Sr₂Ta₂O₇ (strontium tantalum oxide) in Cmc2₁, under biaxial strain of +2% in the (001) plane / DFT-PBEsol / volume: 14.3 Å³ per atom [lab value: unstrained Sr2Ta2O7 (Cmc21): volume 13.84 Å³/atom (diffraction)]
Sc4SnSe3 in Cmmm, -2.25% biaxial strain in the (010) plane / CHGNet 0.3.0 (machine-learned potential) / volume: 21.3 Å³ per atom
RaAgSCl in P4/nmm / DFT-HSE06 / volume: 26.8 Å³ per atom
PdAgCuO4 in Imma, -0.5% biaxial strain in the (001) plane / MACE-MPA-0 (machine-learned potential) / volume: 12.4 Å³ per atom
Sc2InS in R3m / PET-OMAD-S (machine-learned potential) / volume: 20.3 Å³ per atom
CClF3 in Cmc21, at 2 GPa / HSE06+D3 / volume: 14.2 Å³ per atom
TaCo3 in I4/mmm / DFT-PBEsol / volume: 11.6 Å³ per atom [lab value: TaCo3 (Pm-3m): volume 12.36 Å³/atom (diffraction)]
Ti2NiSi2 in P4/mbm / DFT-PBEsol / volume: 13.6 Å³ per atom
Pd-Cu-Au compound Pd₃Cu₃Au₂ in Cmmm, under biaxial strain of +2% in the (001) plane / EAM (force field) / volume: 14.4 Å³ per atom
Co2Ag in I4/mmm / vdW-DF-cx / volume: 12.8 Å³ per atom
Fe₁₃Ge₃ (iron germanide) in Pm3̄m / DFT-r2SCAN (remark: doubtful) / volume: 12.0 Å³ per atom
TaSnS₄ (tantalum tin sulfide) in P6̄m2 / rev-vdW-DF2 / volume: 20.8 Å³ per atom
Lu-Ru compound LuRu in Pm3̄m / PET-OMat-S (machine-learned potential) / volume: 18.5 Å³ per atom [lab value: volume 18.45 Å³/atom (diffraction)]
D03 Cu₃Al, under biaxial strain of -1.5% in the (110) plane / SevenNet-0 (machine-learned potential) / volume: 12.2 Å³ per atom
BaFeRhO₆ (barium iron rhodium oxide) in P312, under 1.5 GPa pressure / DFT (LDA) / volume: 13.1 Å³ per atom
CrAl in Fd-3m, +1.5% biaxial strain in the (110) plane / DFT-r2SCAN / volume: 14.1 Å³ per atom